compound, space group, case, method, remark, result, measured
B2 FeCo, -, -, DFT-PBE, -, magnetic moment 2.26 μB per atom, saturation moment per atom = 2.5 μB (0 K)
half-Heusler TiCoSb, F-43m, "+2.4% uniaxial strain along [110], other dimensions held", DFT-r2SCAN, -, lowest optical-branch frequency at the BZ center (negative for an imaginary mode) 221.9 cm^-1; mean clamped-ion dielectric constant 18.77; orientationally averaged refractive index in the long-wavelength limit 4.332, -
WMoO6, P4/n, -1.5% uniaxial strain along [100], DFT-PBE, -, unit-cell edge length c 8.185 Å; D_calc 5.558 g cm⁻³; mean nearest-neighbour (NN) spacing 1.819 Å; shortest bond length from W to its first coordination sphere 1.747 Å; maximum first-shell W–neighbour separation r_max 1.917 Å; avg. transverse strain ε_T 0.146 %, -
HgZnTe2, R3m, -1.2% biaxial strain in the (0001) plane, Stillinger-Weber (force field), -, lowest optical-branch frequency at the BZ center (negative for an imaginary mode) 45.97 cm^-1, -
tetragonal LaFeO2S, P4/mmm, -, RPBE, -, magnetic moment 0.66 μB per atom, -
monoclinic Ta4VC5, C2/m, at 3 GPa, DFT-r2SCAN, -, density of states N(E) averaged over approximately E_F ± 0.2 eV 0.327 states/eV per atom, -
rock-salt InN, Fm-3m, -, DFT-PBEsol, -, arithmetic mean of the Voigt and Reuss shear moduli 105.8 GPa; Young's modulus (Voigt–Reuss–Hill average) 265.9 GPa; single-crystal elastic constant C11 292.0 GPa; single-crystal elastic constant C12 126.6 GPa; single-crystal elastic constant C44 124.9 GPa; isotropic Poisson ratio (VRH) 0.256, -
tetragonal SnZnO2, P4mm, at 1.5 GPa, PBE+D3(BJ), -, average volume per atom 15.7 Å^3/atom, -
Ba2ZrSnO6, P4/mmm, +1% biaxial strain in the (001) plane, DFT-PBEsol, without LO-TO splitting, highest-frequency Γ mode without LO–TO splitting 719 cm^-1, -
monoclinic Zr4AgCu, C2/m, +2.25% uniaxial strain along [010], DFT-r2SCAN, -, calculated band gap E_g 0.00 eV, -
monoclinic CoZn5O6, Cm, -, rigid-ion Morse (force field), not the ground state, average volume per atom 11.7 Å^3/atom, -
alpha-TeO2, -, -, SevenNet-l3i5 (machine-learned potential), -, average volume per atom 15.7 Å^3/atom, volume = 14.66 Å³/atom (diffraction)
tetragonal MnFeCo6, P4/mmm, +0.8% biaxial strain in the (110) plane, DFT-PBE, doubtful, magnetic moment 0.94 μB per atom, -
NaCl-type SnP, -, +3% uniaxial strain along [001], PET-MAD-S 1.6 (machine-learned potential), -, energy relative to the unstrained structure 7.207 meV atom⁻¹; uniaxial stress σ (positive in tension) 3.584 GPa, -
CdZn3S4, P3m1, +4.5% shear strain between [0001] and [11-20], revPBE+D3(BJ), -, calculated band gap E_g 1.60 eV, "Cd0.25Zn0.75S (alloy, P63mc): band gap = 3.2 eV (film, optical absorption)"
orthorhombic HfNbSiGe, Pmm2, on the lattice of TiNbSiGe, DFT-PBE, -, calculated band gap E_g 0.00 eV, -